Computed values

We ran DFT-PBE on LaBi2 [Cmmm, no. 65] (cell parameters taken from LaSn2) and found that its theoretical band gap is 0.00 eV.

When MnVNP [Cc, no. 9] (biaxial ε∥ = -0.8%, (001) plane) is calculated with DFT-PBEsol, the theoretical band gap is 0.00 eV.

We ran DFT-HSE06 on a sheet of Sn6MgZnO8 and found that its theoretical band gap is 3.57 eV.

When Y2ScAlN4 [Cm, no. 8] is calculated with DFT-r2SCAN, the hole conductivity effective mass (directional harmonic mean) is 0.648 mₑ.

When Pb2ZrHfO6 [R3m, no. 160] is calculated with revPBE (remark: doubtful: it includes the strain energy of another functional's geometry), the energy relative to the Cm phase is 0.46 meV/atom.

When In2GaAlO6 [P-6m2] is calculated with RPBE, the formation energy per atom is -1.78 eV per atom.

When K3Cl2I [P-6m2, no. 187] (under 2 GPa pressure) is calculated with DFT (LDA), the cell parameter a is 4.187 angstrom, the unit cell dimension c is 11.60 angstrom, the calculated density is 2.970 g/cm^3, the mean nearest-neighbour (NN) spacing is 3.048 angstrom, the shortest bond length from I to its first coordination sphere is 3.273 angstrom and the longest I bond length in the first coordination shell is 3.273 angstrom.

We ran GFN1-xTB (tight binding) on SnSi3C4 [P-43m, no. 215] (under 8 GPa pressure) and found that its average volume per atom is 11.3 Å3/atom.

We ran DFT-PBEsol on NaInCl4 [R-3m, no. 166] (under 4.5 GPa pressure) and found that its (V − V0)/V0 is -10.08 %.

We ran DFT-PBE on PbAl2SnO6 [P4/mmm, no. 123] and found that its density of electronic states g(E) within roughly 0.2 eV on either side of the Fermi level is 0.223 states/eV per atom, its G_VRH is 25.39 GPa, its polycrystalline Young's modulus (Hill) is 72.45 GPa, its stiffness matrix element C11 is 194.9 GPa, its stiffness matrix element C12 is 186.7 GPa and its stiffness matrix element C13 is 106.5 GPa.

We ran DFT-PBE on a freestanding sheet of Hf2Se3S (uniaxial ε = +1.6% along the shortest lattice translation) and found that its theoretical smallest direct gap is 0.813 eV.

When Cu2GaInO4 [P-3m1] is calculated with MACE-MPA-0 (machine-learned potential) (remark: without LO-TO splitting), the highest phonon wavenumber at q = 0 (without LO–TO splitting) is 658 cm⁻¹.

When La2TiGaO6 [P4/mmm, no. 123] (under 15 GPa pressure) is calculated with DFT-PBEsol (remark: doubtful), the DOS at the Fermi level is 0.357 states/eV per atom and the spin polarization near the Fermi level is 44.66 %.

We ran DFT-PBEsol on SrHfBi2Sb2 [Aem2] (+3% biaxial strain in the (100) plane) and found that its cell parameter a is 18.10 angstrom, its unit-cell edge length b is 6.383 angstrom, its unit cell dimension c is 6.255 angstrom, its calculated density is 8.525 g/cm^3, its mean nearest-neighbour (NN) spacing is 3.068 angstrom and its shortest bond length from Sr to its first coordination sphere is 3.350 angstrom.

When Li7TaO6 [R3, no. 146] (-0.5% [0001] uniaxial strain) is calculated with DFT (LDA), the strain energy is 0.151 meV/atom and the uniaxial stress σ (positive in tension) is -0.795 GPa.

When EuYN2 [P-6m2, no. 187] (under 5 GPa pressure) is calculated with DFT-PBEsol, the average volume per atom is 16.7 Å3/atom.

We ran DFT-PBEsol on ScZnAlO4 [R3m, no. 160] (biaxial ε∥ = -3%, (0001) plane) and found that its average volume per atom is 10.4 Å3/atom.

We ran DFT-r2SCAN on La2Mg17 [R-3m, no. 166] and found that its average volume per atom is 24.8 Å3/atom. In the lab, La2Mg17 (P63/mmc) shows a volume of 25.05 Å³/atom (diffraction).

We ran DFT-PBE on Zn3PBi [Pmm2, no. 25] (biaxial ε∥ = +1.6%, (001) plane) (remark: doubtful) and found that its strain energy is 1.806 meV/atom.

When HfW2ZrN2 [P4mm, no. 99] is calculated with SevenNet-0 (machine-learned potential) (remark: doubtful: it relaxed to a cell whose proportions differ from the given one's by over 8%), the bulk modulus K is 123 GPa.

We ran MACE-MPA-0 (machine-learned potential) on LiScNb2O6 [P4/mmm, no. 123] (remark: without LO-TO splitting) and found that its highest phonon wavenumber at q = 0 (without LO–TO splitting) is 711 cm⁻¹.

When AuBSi [P6_3/mmc, no. 194] is calculated with MACE-MPA-0 (machine-learned potential) (remark: doubtful: it relaxed to a cell whose proportions differ from the given one's by over 8%), the minimum optical phonon frequency ω_min at the Γ point (imaginary modes negative) is -173.8 cm⁻¹.

When PdAg2 [Immm, no. 71] (under 6 GPa pressure) is calculated with PET-OMAD-S (machine-learned potential), the average volume per atom is 15.2 Å3/atom.

When Li2InHg [Fm-3m] (at 2 GPa) is calculated with DFT (LDA), the bulk modulus K is 63 GPa.

We ran rigid-ion Morse (force field) on alpha-quartz SiO2 [P3221] and found that its average volume per atom is 12.7 Å3/atom. In the lab, it shows a volume of 12.58 Å³/atom (diffraction).

We ran DFT-PBEsol on Cd5S4Se [R3m, no. 160] and found that its average volume per atom is 25.5 Å3/atom.

When Zn2SSe [P-4m2, no. 115] is calculated with DFT-r2SCAN (remark: doubtful: it includes the strain energy of another functional's geometry), the formation energy per atom is -0.90 eV per atom.

When FeCo7 [Cmm2, no. 35] is calculated with EAM (force field) (remark: without LO-TO splitting), the highest phonon wavenumber at q = 0 (without LO–TO splitting) is 317 cm⁻¹.

When Pr3ZnC [Pm-3m, no. 221] is calculated with DFT-PBE, the net magnetization is 1.42 Bohr magnetons per atom.

When ZnIn2Se4 [Aem2, no. 39] is calculated with DFT-PBEsol, the theoretical smallest direct gap is 0.839 eV. Experiment gives ZnIn2Se4 (alloy, I-42m) a smallest direct gap of 1.82 eV.

When Bi4SSeTe4 [C2/m, no. 12] (under 6 GPa pressure) is calculated with PBE+D3(BJ), the cell parameter a is 19.02 angstrom, the unit-cell edge length b is 4.139 angstrom, the unit cell dimension c is 7.165 angstrom, the calculated density is 8.652 g/cm^3, the mean nearest-neighbour (NN) spacing is 2.955 angstrom and the shortest bond length from S to its first coordination sphere is 2.924 angstrom.

We ran DFT-PBE on LuTaS2 [R-3m, no. 166] and found that its average volume per atom is 17.5 Å3/atom.